Simulation summary

Calculations on the (011̄2) face of Cu₃RhMg₂ (R3̄m) with r²SCAN+rVV10 yield a surface energy of 1.70 J/m2.
Calculations on GeNb₁₆V₁₅O₈₀ (Cm) with r²SCAN yield a calculated band gap of 0.00 eV.
With r²SCAN, we obtain for CdPd₆Ta (P4/mmm) a density of 12.45 g/cm³, an energy above competing phases of -54 meV/atom, a cohesive energy of 4.67 eV/atom and a states at Fermi level of 0.25 per eV per atom.
Calculations on GaFeU (Amm2) with r²SCAN yield a net moment of 0.32 μB/atom.
Calculations on ZrPdSb (Pnma) with r²SCAN yield a net moment of 0.00 μB/atom.
Calculations on CoTeO₃ (Pnma) with r²SCAN+U yield a largest atomic moment of 2.61 μB, a magnetisation of 0.00 T and a lead of parallel spins over the best other order of -11 meV per magnetic atom.
Calculations on Lu₂O₂S (P3̄m1) with HSE06 yield a calculated least direct gap of 4.20 eV, a calculated band gap with spin-orbit coupling of 4.07 eV, a density of 8.87 g/cm³ and an energy above competing phases of -88 meV/atom. In experiments on it, the optical gap is 4.48 eV (at an unstated temperature, by diffuse reflectance, on a powder), the band gap is 4.48 eV (powder, diffuse reflectance) and the density is 9.02 g/cm³ (hexagonal).
Calculations on Sc₄SbS₃ (P6₃/mmc) with r²SCAN yield an elongation of the equilibrium shape of 1.15, a flatness of the equilibrium shape of 1, a share of the equilibrium shape on its main form of face of 39 %, a mean surface energy of the equilibrium shape of 0.91 J/m², a formation energy of a 5 nm particle of -1.700 eV per atom and a sphericity of the equilibrium shape of 0.94.
With r²SCAN, we obtain for GaW₅₆Ti₈ (R3m) (no spin) a density of 17.29 g/cm³, a cohesive energy of 7.42 eV/atom and a states at Fermi level of 0.413 per eV per atom.
Calculations on Ta₂Nd₂O₇Cl₂ (C2/m) with HSE06 (remark: 4f levels left out) yield a calculated least direct gap of 4.69 eV and a calculated band gap with spin-orbit coupling of 4.62 eV.
Calculations on Lu₂SrS₄ (Pnma) with the study of doping limits (r²SCAN, against HSE06's band edges) yield a n-type doping limit below the conduction-band bottom of -0.83 eV, a p-type doping limit above the valence-band top of 0.43 eV and a lower doping limit of -0.83 eV.
With r²SCAN, we obtain for Ga4SnS7 (Pc) an energy of formation of -0.78 eV/atom.
Calculations on the (310) surface of Ni3ZnC (Pm-3m) (no spin) with r²SCAN yield a surface energy of 1.91 J/m2.
With r²SCAN, against HSE06's band edges, we obtain for W on Si's site in Zn2SiO4 (Pbca) a defect's donor level, below the conduction-band bottom of 0.80 eV and a defect's deepest level, from the nearer band edge of 1.39 eV.
Calculations on AlBiTeO₆ (P3̄1c) with r²SCAN+rVV10 yield a net moment of 0.00 μB/atom.
Calculations on Pt₇Ni (Fm3̄m) with r²SCAN yield a volume of 14.8 Å³/atom.
With r²SCAN+rVV10, we obtain for the (011) face of double perovskite WCdSr₂O₆ (P2₁/c) a surface energy of 1.32 J/m2.
With r²SCAN, we obtain for Cu7Zn4Ge (P-1) a volume of 12.4 Å³/atom.
With the study of a defect (r²SCAN, along one configuration coordinate), we obtain for substitutional P on the O site in Al₁₇O₂₁N₃ (P1) a width of the defect's emission band at half its height, at 300 K of 0.72 eV and a defect's Huang-Rhys factor of 15.6.
With r²SCAN, we obtain for calcite LuBO₃ an energy of formation of -3.31 eV/atom.
With r²SCAN, we obtain for Zn₂IrLi (Fm3̄m) a net moment of 0.00 μB/atom.
With r²SCAN, we obtain for Ti₆C₃N₂H (C2/m) a volume of 9.8 Å³/atom.
With r²SCAN, we obtain for Sn₃NiLi₂O₈ (R3̄m) (remark: the magnetic order is undecided) a largest atomic moment of 1.65 μB and a magnetisation of 0.14 T.
With r²SCAN, we obtain for Lu₃₁SbO₆₄ (Cm) a net moment of 0.00 μB/atom.